PBEsol gives Fe5PdNi6 (Cmmm, orthorhombic) (ε_[100] = -3%, uniaxial) an average volume per atom of 11.1 A^3/atom.
PET-MAD-S 1.6 (machine-learned potential) gives Be8CoIrAl2 (P-4m2, tetragonal) (external pressure of 1.5 GPa) an average volume per atom of 9.0 A^3/atom.
PET-OMAD-S (machine-learned potential) gives Sc4CSeS2 (Cmmm) an average volume per atom of 16.5 A^3/atom.
SevenNet-l3i5 (machine-learned potential) predicts that Zn2SiO4 (I-42d, tetragonal) (external pressure of 2.5 GPa) has an average volume per atom of 11.6 A^3/atom. Experiment gives Zn2SiO4 (R-3) at ambient pressure a volume of 12.46 Å³/atom (diffraction).
HSE06 gives CdHfO3 (R-3) an average volume per atom of 13.1 A^3/atom.
PBEsol predicts that La4PTe3 (Cmmm, orthorhombic) has an average volume per atom of 31.2 A^3/atom.
PBEsol predicts that Ti (R-3m, rhombohedral) (ε_[1-100] = -0.8%, uniaxial) has an average volume per atom of 16.6 A^3/atom. Experimentally, unstrained Ti (P63/mmc) has a volume of 17.66 Å³/atom (diffraction).
mBEEF gives Co2TaAl (P4/mmm, tetragonal) an average volume per atom of 12.3 A^3/atom.